First-principles data

Q: What does PBEsol give for a (100)-oriented film of Rb2NiSb2 (about 7 Å thick (on the ordered crystal's own axes), with P for the outermost Sb)?
A: The calculated band gap is 0.82 eV.

Task: estimate the PBEsol result for orthorhombic Au2Sn2Sb (space group Cmc21).
Answer: calculated band gap 0.00 eV

Q: What does HISS give for a (10-10)-oriented film of Ca2Cu3 (about 11 Å thick, with Sr for the outermost Ca)?
A: The calculated band gap is 0.00 eV.

Q: What does HSE06 give for rhombohedral InNiO3 (11-20) (space group R3c) (5.2 Å film)?
A: The calculated band gap is 1.69 eV.

Task: estimate the PBEsol result for the (10-10) surface of CaCu2Si (space group P63/mmc) (7.0 Å film).
Answer: calculated band gap 0.00 eV

Task: estimate the HSE06 result for tetragonal ordered Ta0.5Nb0.5C (001) (space group I41/amd) (4.4 Å film).
Answer: calculated band gap 0.00 eV

Q: What does PBEsol+U give for monoclinic Cu2HgSiSSe3 (space group Cm)?
A: The calculated band gap is 0.53 eV.

Q: What does HSEsol give for tetragonal Cs2AuH5 (space group I4mm)?
A: The calculated band gap is 2.26 eV.

In the lab, GeTe2 (phase not stated) shows an optical gap of 0.84 eV (film, annealed at 80 °C, partly crystallised, Tauc plot).
Q: What does BEEF-vdW give for tetragonal GeTe2 (110) (space group I-42d) (12.4 Å film)?
A: The calculated band gap is 0.20 eV.

Task: estimate the HSE06 result for triclinic ordered TiTa0.5Nb1.5 (space group P-1).
Answer: calculated band gap 0.00 eV

Q: What does r²SCAN give for tetragonal BaPt2Zn2 (100) (space group I4/mmm) (10.8 Å film)?
A: The calculated band gap is 0.00 eV.

Q: What does HSE06 give for orthorhombic CsGaH4 (100) (space group Pnma) (4.9 Å film) (remark: doubtful: the cells may differ in a second way, such as a distortion that only some of them made, so their differences needn't come from the stated change)?
A: The calculated band gap is 5.94 eV.

Q: What does HSE06 give for tetragonal Cs2PoCl2Br4 (space group I4/mmm)?
A: The calculated band gap is 3.57 eV.

Task: estimate the WC result for cubic Ti3Zn2O (001) (space group P4132) (8.4 Å film).
Answer: calculated band gap 0.00 eV

Task: estimate the HSE06+D3(BJ) result for a two-dimensional structure of orthorhombic ordered BiSbS1.5Se1.5 (space group Pmc21) (2 layers).
Answer: calculated band gap 1.54 eV

Measurements on bulk Ba2ThS6 (P42/nmc) find a band gap of 2.46 eV (optical measurement).
Q: What does HISS give for the (100) surface of Ba2ThS6 (space group P42/nmc) (8.2 Å film)?
A: The calculated band gap is 2.15 eV.

Q: What does evGW@r2SCAN give for BaPbHf2O6 (space group Fm-3m)?
A: The calculated band gap is 3.91 eV.

Task: estimate the WC result for orthorhombic Ba3Cu2O5 (010) (space group Immm) (4.0 Å film) (remark: doubtful: the gap is so narrow that the bands may be crossed or inverted).
Answer: calculated band gap 0.13 eV

Q: What does HISS give for hexagonal Zr2NiZn3 (space group P63/mmc)?
A: The calculated band gap is 0.00 eV.

Q: What does HSE06 give for orthorhombic TaNiGe (010) (space group Pnma) (3.7 Å film)?
A: The calculated band gap is 0.00 eV.

Task: estimate the HSE06 result for tetragonal Y3Ag2Al (space group P4/mmm).
Answer: calculated band gap 0.00 eV

Q: What does PBEsol give for the (0001) surface of Ti4Nb3Pt2 (space group P-3m1) (8.4 Å film)?
A: The calculated band gap is 0.00 eV.

Task: estimate the r²SCAN result for monoclinic ordered RbLiZnTe0.5S1.5 (space group C2).
Answer: calculated band gap 2.58 eV

Task: estimate the HISS+SOC result for tetragonal Sr4BiTe2Br (100) (space group I4/mmm) (9.9 Å film).
Answer: calculated band gap 1.43 eV

Task: estimate the MS1 result for the (100) surface of La2Ni2Zn (space group Immm) (8.6 Å film).
Answer: calculated band gap 0.00 eV

Q: What does HSE06 give for tetragonal Al2SiSe (110) (space group I-42d) (10.1 Å film)?
A: The calculated band gap is 1.10 eV.

Q: What does BLYP give for orthorhombic TaPt2 (001) (space group Immm) (12.7 Å film)?
A: The calculated band gap is 0.00 eV.

Q: What does HISS give for trigonal SrMg2As2 (11-20) (space group P-3m1) (4.4 Å film)?
A: The calculated band gap is 2.24 eV.

Q: What does HSE06+D3(BJ) give for rhombohedral TaS2 (space group R-3m)?
A: The calculated band gap is 0.00 eV.

Task: estimate the HSE06 result for orthorhombic CsRbTe3 (110) (space group Cmc21) (13.7 Å film).
Answer: calculated band gap 1.57 eV

Q: What does r²SCAN give for a (001)-oriented film of Fe2Pd6Ag (about 8 Å thick (on the ordered crystal's own axes), with Co for the outermost Fe)?
A: The calculated band gap is 0.00 eV.

Task: estimate the AM05 result for monoclinic Ba3Ag2Sn2 (010) (space group C2/m) (4.9 Å film).
Answer: calculated band gap 0.00 eV